crystal  space group  case  functional  remark  mean atomic volume [A^3/atom]  observed
KGaGeSe2S2  C2, #5  -  HSE06  -  28  -
TiAg3 intermetallic  P63/mmc, #194  ε_biax = -1% in the (0001) plane  EAM (force field)  -  17  -
Ca3In6Bi2Sb  C2/m  -  PBEsol  -  27  -
Rh3Sn intermetallic  Pm-3m, #221  -  rSCAN  -  15  -
Mo2AsP  Imm2, #44  -  SevenNet-0 (machine-learned potential)  -  16  -
Zn2SSe  R3m  -  r2SCAN-L  -  21  -
LaPd5P (lanthanum palladium phosphide)  P4/mmm, #123  -  PBEsol  -  17  -
Sr2OI2  Ibam, #72  ε_biax = -1% in the (100) plane  PET-OMat-S+D3(BJ) (machine-learned potential)  -  31  unstrained Sr2OI2 (Ibam): volume = 31.09 Å³/atom (173 K, diffraction)
Cd2Fe3Si  R-3m  -  LDA  -  13  -
In2GaAlO6  P-6m2  +1.6% biaxial strain in the (0001) plane  PET-OMAD-S (machine-learned potential)  -  11  -
Rb2LiSb (rubidium lithium antimonide)  F-43m, #216  -  optB88-vdW  -  34  -
Cs2AgBiCl6 double perovskite  Fm-3m, #225  ε_biax = -2.4% in the (001) plane  LDA  -  28  unstrained Cs2AgBiCl6 (Fm-3m): volume = 31.43 Å³/atom (293 K, diffraction)
Mg3AgGa2Al3 intermetallic  P-62m, #189  -  r2SCAN+SOC  -  18  -
MgZn3O4 (magnesium zinc oxide)  P-43m, #215  uniaxial [001] strain of -3%  WC  -  12  -
Zr4Ag intermetallic  I4/mmm, #139  -  r2SCAN  -  22  -
TaCr2SiC4  P3m1  at 4.5 GPa  HSE06  -  11  -
3R-MoS2  R3m, #160  -  r2SCAN+D3(BJ)  -  18  volume = 17.61 Å³/atom (diffraction)
CuZn2Ge  P63/mmc  -  r2SCAN  -  15  -
Cs2TeCl4Br2  I4/mmm, #139  -  PBEsol+D3  -  32  -
rhombohedral V2O3  -  ε_biax = -2% in the (11-20) plane  PET-OMat-S (machine-learned potential)  doubtful: it relaxed to a cell whose proportions differ from the given one's by over 8%  11  unstrained V2O3 (R-3c): volume = 9.88 Å³/atom (diffraction)
rock salt TiN  -  -  r2SCAN  -  9  volume = 9.51 Å³/atom (diffraction)
Sr2RuGa  R3m  +1.5% biaxial strain in the (0001) plane  r2SCAN  -  34  -
K2Li2STe  P4mm, #99  -  r2SCAN  -  26  -
chalcopyrite CuGaSe2  I-42d  -  LDA  -  21  volume = 21.76 Å³/atom (293 K, diffraction)